Computed values

Within DFT (PBE), the (11-20) surface of ferroelectric LiTaO3 in R3c (10.4 Å film) is found to have a conduction band minimum below the vacuum level of 3.12 eV.
The (110) surface of zinc-blende SiGe in F-43m (3.9 Å film, hydrogen-capped) was studied in optB88-vdW, where its conduction band minimum below the vacuum level equals 2.87 eV.
A two-dimensional (2D) nanosheet of PbHgSe2 in R3m, no. 160 (2 layers thick) was studied in HSE06@PBE (remark: doubtful), where its conduction band minimum below the vacuum level equals 5.58 eV.
Mg2SnSiN4(100) in I-4, no. 82 (11.8 Å thick film) was studied in DFT-LDA, where its conduction band minimum below the vacuum level equals 5.11 eV.
Within r2SCAN+rVV10, Al4P2AsSb(010) in Cm, no. 8 (6.1 Å thick film) is found to have a conduction band minimum below the vacuum level of 5.09 eV.
Within DFT (PBEsol), Cu2InAlO4(10-10) in P-3m1, no. 164 (5.3 Å thick film) is found to have a conduction band minimum below the vacuum level of 4.36 eV.
Within WC, hafnium carbide(0001) in P6_3/mmc, no. 194 (11.6 Å thick film) is found to have a conduction band minimum below the vacuum level of 3.70 eV.
A two-dimensional (2D) nanosheet of CdI2-type tin diselenide (3 layers thick) was studied in vdW-DF-cx, where its conduction band minimum below the vacuum level equals 5.40 eV. When SnSe2 (P-3m1) is measured, the electron affinity is 5.18 eV (n-type).
The (010) surface of Ga2AlPAs2 in Imm2 (6.0 Å film) was studied in DFT (PBE), where its conduction band minimum below the vacuum level equals 4.92 eV.
A two-dimensional (2D) nanosheet of CrGaS2Br2 in Pmm2, no. 25 (1 monolayer) was studied in rev-vdW-DF2, where its conduction band minimum below the vacuum level equals 5.64 eV.
A slab cut parallel to the (0001) plane of silicon nitride (t ≈ 7 Å, outermost N atoms replaced with P) was studied in HSE06@PBE, where its conduction band minimum below the vacuum level equals 3.90 eV.
Within HSE06@PBE, the (0001) surface of α-quartz SiO2 in P3221 (5.5 Å film) is found to have a conduction band minimum below the vacuum level of 4.21 eV. In the lab, SiO2 (amorphous) shows an electron affinity of 0.9 eV (300 K, approximate).
lithium gallate(110) in P4/mmm, no. 123 (6.4 Å thick film) was studied in DFT (PBE), where its conduction band minimum below the vacuum level equals 5.12 eV.
Within vdW-DF-cx, a sheet of 2H-MoTe2 in P63/mmc (4 layers) is found to have a conduction band minimum below the vacuum level of 3.93 eV. Experiment gives MoTe2 (P63/mmc) an electron affinity of 4.14 eV (film, 5.6 nm, UPS valence edge combined with the Tauc gap).
Within PBE+D3(BJ), a sheet of InGaSe2 in R3m (1 layer) (remark: doubtful) is found to have a conduction band minimum below the vacuum level of 4.24 eV.
Within HSEsol, an antimony-on-selenium substitution in a sheet of ordered InSe0.5S0.5 (dopant: Sb, 11.1%) (remark: doubtful: the step to a band edge, which was taken from another method's bands, may not hold here) is found to have a conduction band minimum below the vacuum level of 5.99 eV.
Within LAK, wurtzite zinc sulfide(10-10) (13.3 Å thick film) is found to have a conduction band minimum below the vacuum level of 3.39 eV. Experimentally, ZnS (phase not stated) has an electron affinity of 3.9 eV (300 K).
Within DFT-LDA, beta-zinc diphosphide(001) (11.2 Å thick film) is found to have a conduction band minimum below the vacuum level of 5.02 eV.
Within DFT (PBE), ordered Cd0.5Hg0.5Se(110) in Pmn2_1, no. 31 (11.4 Å thick film) is found to have a conduction band minimum below the vacuum level of 4.81 eV.
Within PBE0@PBE, KNaTe(001) in Pnma, no. 62 (9.4 Å thick film) is found to have a conduction band minimum below the vacuum level of 1.23 eV.
The (010) surface of Al2AsP in Pmc21 (6.8 Å film) was studied in DFT (PBEsol), where its conduction band minimum below the vacuum level equals 4.01 eV.
Within DFT (PBE), AuGaTe2(11-20) in R3m, no. 160 (4.5 Å thick film) is found to have a conduction band minimum below the vacuum level of 3.84 eV.
Within HSEsol, NaZnP(100) in P4/nmm, no. 129 (8.0 Å thick film) is found to have a conduction band minimum below the vacuum level of 2.68 eV.
BaAgBi(11-20) in P6_3/mmc, no. 194 (9.8 Å thick film) was studied in r2SCAN meta-GGA, where its conduction band minimum below the vacuum level equals 3.02 eV.